2H-molybdenum(IV) telluride, isolated sheet, 2 layers thick | HSE06@PBE | ionization energy: 4.92 eV; vs lab value: MoTe2 (P63/mmc): ionisation energy 4.9 eV ((0001) face, photoemission)
chalcopyrite copper indium selenide, (110) surface, 6.1 Å thick layer | DFT (LDA) | ionization energy: 5.41 eV; vs lab value: CuInSe2 (I-42d): ionisation energy 5.65 eV (single crystal, (011) face, photoelectron spectroscopy)